* ZrPd2Al5, (100) film, about 10 Å thick (on the ordered crystal's own axes), with Ga for the outermost Al: HISS calculated band-gap energy 0.00 eV
* (11-20)-oriented GeS surface (R3m), film thickness 5.6 Å: PBEsol calculated band-gap energy 0.60 eV; vs expt.: bulk GeS (Pnma): band gap = 1.8 eV (300 K)
* Mg3PdCu (Cmcm): HSE06 (remark: doubtful: it includes the strain energy of another functional's geometry) formation energy per atom -0.40 eV atom⁻¹
* Ba3SiO (Imma), As substitutional on Si, 1/6 substitution: HSE06 calculated largest gap near E_F 0.395 eV, calculated HOMO-LUMO gap 0.000 eV; vs expt.: undoped Ba3SiO (orthorhombic inverse perovskite, Pnma): band gap = 0.62 eV (ceramic, 300 K, diffuse reflectance)
* Y4SiSeS2 (P2/m), neutral Se vacancy defect, periodic cell with 32 atoms: r2SCAN-L average DOS within approximately ±0.4 eV of the Fermi level 0.357 states/eV per atom
* BaSi2 (P6/mmm), K substituting for Ba, 1 in 12: HSE06 average DOS within approximately ±0.4 eV of the Fermi level 0.451 states/eV per atom
* (11-20)-oriented CaHgBr2 surface (R-3m), film thickness 10.4 Å: HSE06 (remark: doubtful: the result may owe much to the strain of another method's geometry) calculated band-gap energy 3.04 eV
* (110)-oriented NbMo2 surface (I4/mmm), film thickness 6.7 Å: PBEsol average DOS within approximately ±0.2 eV of the Fermi level 1.002 states/eV per atom